Calculated properties

SeTeW [P-3m1] (ε_biax = +2% in the (0001) plane, all other strains zero) was studied in r2SCAN+D3(BJ) (remark: without LO-TO splitting), where its maximum zone-center phonon frequency (no LO-TO splitting) equals 278 cm⁻¹.
Within DFT (r2SCAN), AsIn3NP [P3m1] is found to have a crystal density of 5.606 g/cm3, an average nearest-neighbor distance of 2.392 Å, an a-axis lattice constant of 4.022 Å, a length of lattice vector c of 19.64 Å and a mean radius of the first coordination shell around the indium site of 2.462 Å.
Li2ZrMoO6 [R3] was studied in DFT (PBEsol) (remark: doubtful), where its m_e* equals 1.38 m_e.
CuO2Sn [P4mm] was studied in PBE+D3(BJ), where its volume equals 15.3 Å³ per atom.
N8PbSi5 [R-3m] (ε_biax = +4.5% in the (0001) plane, all other strains zero) was studied in DFT (PBEsol) (remark: doubtful), where its one-third of the trace of the high-frequency dielectric tensor equals 6.902.
GeSi5 [I-4m2] ((110) in-plane biaxial strain of -1.5%) was studied in GFN1-xTB (tight binding), where its volume equals 22.0 Å³ per atom.
Hf3N8Si3 [R-3m] was studied in hybrid DFT (HSE06), where its computed E_g equals 2.48 eV.
Within DFT (r2SCAN), B4Co2Mo [Immm] (-3% uniaxial strain parallel to [001]) is found to have an electronic DOS in a window of about ±0.2 eV centered on the Fermi energy of 0.248 states/eV per atom, a ΔE vs. the undeformed cell of 13.95 meV atom⁻¹ and an axial stress under uniaxial loading (tensile positive) of -18.68 GPa.
Ge3SiO8 [C2] (+3% uniaxial strain along [100], other dimensions held) was studied in DFT (PBE), where its average nearest-neighbor distance equals 1.709 Å, its shortest O–neighbor distance in the first coordination shell equals 1.635 Å and its first-shell O bond distance (max.) equals 1.770 Å.
Within revPBE, BGaP2 [P3m1] ([0001] axis strained by +2%, remaining dimensions unchanged) is found to have a computed E_g of 0.32 eV.
Hf2NbNiSi4 [Pm] was studied in MACE-MPA-0 (machine-learned potential), where its lowest optical-branch frequency at the BZ center (negative for an imaginary mode) equals 87.73 cm⁻¹.
NaFeF3 (sodium iron trifluoride) [Cmcm] (ferromagnetic (110) planes stacked antiferromagnetically) was studied in DFT (PBE), where its total magnetic moment per atom equals 0.00 μB per atom.
wurtzite cadmium sulphide [P6_3mc] ((0001) in-plane biaxial strain of -0.8%) was studied in PET-MAD-S 1.6+D3(BJ) (machine-learned potential), where its lowest optical-branch frequency at the BZ center (negative for an imaginary mode) equals 37.68 cm⁻¹.
Within MACE-MPA-0 (machine-learned potential), ScNbO4 (scandium niobate) [Cmmm] is found to have a ΔH_f of -3.14 eV/atom.
Within RPBE, Al2Ga5N7 [R-3m] is found to have a hole effective mass (harmonic mean over directions) of 0.721 m_e.
rocksalt lithium hydride (-1% uniaxial strain parallel to [111]) was studied in DFT (PBE), where its static k value equals 14.6. In experiments on unstrained LiH (Fm-3m), the static permittivity is 12.9 (298 K, lithium-7 isotope).
Within DFT (PBEsol), GeSc2Se2Te2 [Imm2] is found to have a crystal density of 5.370 g/cm3, an average nearest-neighbor distance of 2.697 Å, an a-axis lattice constant of 5.605 Å, a unit-cell edge length b of 5.700 Å, a length of lattice vector c of 11.14 Å and a mean radius of the first coordination shell around the scandium site of 2.785 Å.
Within DFT (PBE), GeS4Y2 [I-4m2] is found to have a m_e* of 0.42 m_e.
AgNiAl2 [R3m] was studied in PET-OMat-S (machine-learned potential), where its incompressibility equals 104 GPa.
Within DFT (r2SCAN), NiPtSi2 [Pmn2_1] ((100) in-plane biaxial strain of -0.8%) is found to have an electronic DOS in a window of about ±0.2 eV centered on the Fermi energy of 0.258 states/eV per atom.
CGe2O8Sn [Cmm2] was studied in DFT (PBEsol), where its m_e* equals 0.19 m_e.
AlCo4Mo [F-43m] was studied in PET-OMat-S (machine-learned potential), where its volume equals 11.8 Å³ per atom.
Within SevenNet-l3i5+D3(BJ) (machine-learned potential), Ga3InSSe3 [P3m1] (ε_biax = +2.4% in the (0001) plane, all other strains zero) is found to have a ΔE vs. the undeformed cell of 9.502 meV atom⁻¹ and a ⟨σ_∥⟩ (tension positive) of 2.390 GPa.
AgCuSi4Zr2 [P-4m2] (-0.5% uniaxial strain parallel to [110]) was studied in DFT (PBEsol), where its electronic DOS in a window of about ±0.2 eV centered on the Fermi energy equals 0.394 states/eV per atom, its ΔE vs. the undeformed cell equals 0.294 meV atom⁻¹ and its axial stress under uniaxial loading (tensile positive) equals -1.264 GPa.
Na6OS5 [P31m] was studied in DFT (PBEsol), where its computed E_g equals 0.91 eV.
C5GeSi4 [P3m1] was studied in DFT (PBEsol), where its hole effective mass (harmonic mean over directions) equals 0.556 m_e.
SeSn4Te7 [P3m1] was studied in DFT (r2SCAN), where its computed E_g equals 0.00 eV.
CuW [P4/nmm] was studied in PET-OMat-S (machine-learned potential) (remark: without LO-TO splitting), where its maximum zone-center phonon frequency (no LO-TO splitting) equals 224 cm⁻¹.
S4SnTi [P3m1] (-1.5% uniaxial strain parallel to [11-20]) was studied in vdW-DF-C09 (remark: doubtful: the gap is so narrow that the bands may be inverted), where its m_e* equals 0.69 m_e.
AsTaO4 [Cmmm] was studied in DFT (PBE), where its crystal density equals 7.114 g/cm3, its average nearest-neighbor distance equals 2.021 Å, its a-axis lattice constant equals 6.801 Å, its unit-cell edge length b equals 7.006 Å, its length of lattice vector c equals 3.134 Å and its average distance from the As site to its 6 nearest neighbors equals 2.145 Å.
N4Ni3 [Fd-3m] was studied in DFT (PBEsol), where its crystal density equals 6.292 g/cm3, its average nearest-neighbor distance equals 1.840 Å, its a-axis lattice constant equals 7.884 Å and its average distance from the N site to its 4 nearest neighbors equals 1.887 Å.
Within PBE0, B20 iron monosilicide is found to have a computed min. direct gap of 2.282 eV. Measurements on it find a smallest direct gap of 0.07 eV (cubic FeSi (B20), single crystal, 7 K, spectroscopic ellipsometry).